Formula  Symmetry  Case  experimental value  Theory  Remark  Bulk modulus K [GPa]
Ca3CdO4  Pmmm, orthorhombic  -  -  MACE-MPA-0 (machine-learned potential)  -  107
Lu3O4I  P4/mmm, tetragonal  -  -  DFT-PBEsol  -  70
Ga5P2AsSb2  I-4m2, tetragonal  lattice parameters set to In5P2AsSb2 values  -  DFT-PBEsol  -  19
Sc4Ag2CuAl  R-3m, rhombohedral  -  -  DFT-r2SCAN  -  89
Cs2ZnI4  P21/m, monoclinic  lattice parameters set to Cs2CdI4 values  -  PET-MAD-S 1.6+D3(BJ) (machine-learned potential)  -  7
BaV4O9  Pmmn  -  -  CHGNet 0.3.0 (machine-learned potential)  -  84
SnIn2GeP4  Fmm2, orthorhombic  -  -  PET-OMAD-S (machine-learned potential)  -  52
GdO2  C2/m  -  -  DFT-HSE06  -  144
Co5Pt6  Immm  -  -  DFT-r2SCAN  -  199
TiPdHg2  P4/mmm  -  -  PET-OMat-S (machine-learned potential)  not the ground state  108
Ni7Au2  P-31m, trigonal  -  -  MACE-MPA-0 (machine-learned potential)  -  173
MnPt4Ni4  I4/mmm, tetragonal  -  -  PET-OMat-S (machine-learned potential)  -  182
InCdBi  Pnma, orthorhombic  -  -  MACE-MPA-0 (machine-learned potential)  -  34
TaPd  R-3m, rhombohedral  -  -  LDA+SOC  -  229
YCuO3  Pm-3m, cubic  -  -  DFT-PBEsol  -  203
Ca2Zn4AlGa3  C222  -  -  DFT-PBEsol  -  66
LuSb2O4Cl  P4/mmm, tetragonal  -  -  MACE-MPA-0 (machine-learned potential)  -  84
Sr2PI  R-3m, rhombohedral  -  -  DFT-PBEsol  -  32
Mg6S2SeTe3  P3m1, trigonal  -  -  SevenNet-l3i5 (machine-learned potential)  -  40
theta-Al2Cu  I4/mcm  -  bulk modulus 113.4 GPa (4.2 K, ultrasonic pulse-echo)  PET-OMAD-S (machine-learned potential)  -  101
BaMn2Si2  I4/mmm, tetragonal  -  -  DFT-r2SCAN  doubtful: it relaxed to a cell whose proportions differ from the given one's by over 8%  62
Mn2Co3Si  P63/mmc, hexagonal  lattice parameters set to Ti2Co3Si values  -  DFT-r2SCAN  -  161
HfTa2VC3  R3m, rhombohedral  -  -  MACE-MPA-0 (machine-learned potential)  -  255
TiNi6Pb  P4/mmm, tetragonal  lattice parameters set to TiNi6Ge values  -  PET-OMat-S (machine-learned potential)  -  257